crystal & symmetry & case & theory & remark & result & experiment \\
\hline
Mo4SSe7 & Cm & biaxial ε∥ = +2.4%, (100) plane & GFN1-xTB (tight binding) & - & calculated direct band gap 0.880 eV & - \\
Ba8As4OH2 & I4/mmm & - & GGA-PBEsol & without LO-TO splitting & top zone-centre optical mode 921 1/cm & - \\
HfGeSi2O8 & P3m1 & - & GGA-PBEsol & - & formation energy -2.7 eV atom⁻¹ & - \\
AlAsO4 & P3121 & - & GGA-PBEsol & doubtful: it includes the strain energy of another functional's geometry & formation energy -1.8 eV atom⁻¹ & formation enthalpy = -1431.1 kJ/mol, or -2.4721 eV/atom (298.15 K) \\
monoclinic InSe & - & biaxially strained by +2.25% in the (010) plane, cell otherwise fixed & PBE+D3(BJ) & without LO-TO splitting & top zone-centre optical mode 198 1/cm & unstrained InSe (gamma (layered), R3m): highest zone-centre phonon = 227 cm⁻¹ (Raman) \\
GaInN2 & P3m1 & biaxially strained by +2% in the (10-10) plane, cell otherwise fixed & HSE06@PBE & - & calculated direct band gap 1.054 eV & In0.5Ga0.5N (alloy, wurtzite, P63mc): band gap = 1.75 eV (film, 295 K, optical absorption) \\
Sb2B3N5 & R3m & under 10 GPa & GGA-PBEsol & - & density of states N(E) averaged over approximately EF ± 0.2 eV 0.242 states/eV per atom & - \\
RuNb & R-3m & - & DFT-LDA & - & calculated electronic band gap 0.0 eV & - \\
V3Sb2 & R-3m & - & revTPSS & - & density of states N(E) averaged over approximately EF ± 0.2 eV 0.841 states/eV per atom & - \\
SnSiO4 & C2 & biaxial ε∥ = -2%, (001) plane & GGA-PBE & - & electron effective mass 0.65 m0 & - \\
Ru4Sc8Gd3 & Fm-3m & - & PBE+U & - & cell length a 13.73 Å & - \\
Pb2SbNbO6 & Amm2 & +0.8% biaxial strain in the (001) plane & GGA-PBE & - & electron effective mass 0.56 m0 & - \\
CdYCsSe3 & Cmcm & biaxial ε∥ = +2%, (010) plane & PET-OMAD-S (machine-learned potential) & - & cell volume per atom 31 Å³/atom & unstrained CdYCsSe3 (Cmcm): volume = 30.91 Å³/atom (153 K, diffraction) \\
Bi3V3N8 & Pm & -2.4% uniaxial strain along [100] & GGA-PBE & - & maximum first-shell Bi–neighbour separation r_max 2.300 Å; average lateral strain 0.323 % & - \\
fcc In & - & - & vdW-DF-cx & - & cell volume per atom 26 Å³/atom & In (I4/mmm): volume = 26.14 Å³/atom (diffraction) \\
ReLa2O5 & I4/m & uniaxial strain ε = -1.5% along [110] & GGA-PBEsol & - & unit-cell parameter c 5.989 Å; crystallographic density Dx 7.703 g/cc; nearest-neighbor distance averaged over all atoms 2.100 Å; minimum first-shell coordination distance d_min of O 1.925 Å; maximum first-shell O–neighbour separation r_max 2.397 Å; average lateral strain 0.515 % & - \\